With PBE+D4, we obtain for LiSbCl2I2 in P3m1 (at a pressure of 3 GPa) a calculated bandgap energy of 0.00 eV.
Calculations on an ultrathin sheet of PbO (uniaxially strained in-plane by +3%, normal to a shortest lattice vector, remaining dimensions unchanged) with HSE06@PBE yield a calculated bandgap energy of 3.41 eV.
Calculations on CuAu-ordered GaP0.5As0.5 (+0.5% [001] uniaxial strain) with GW (G₀W₀@PBE) yield a calculated bandgap energy of 1.64 eV. Experimentally, unstrained GaP0.5As0.5 (alloy, F-43m) has a band gap of 2.0 eV (300 K).
Calculations on GeSi2C3 in Cm with rSCAN yield a calculated bandgap energy of 0.00 eV.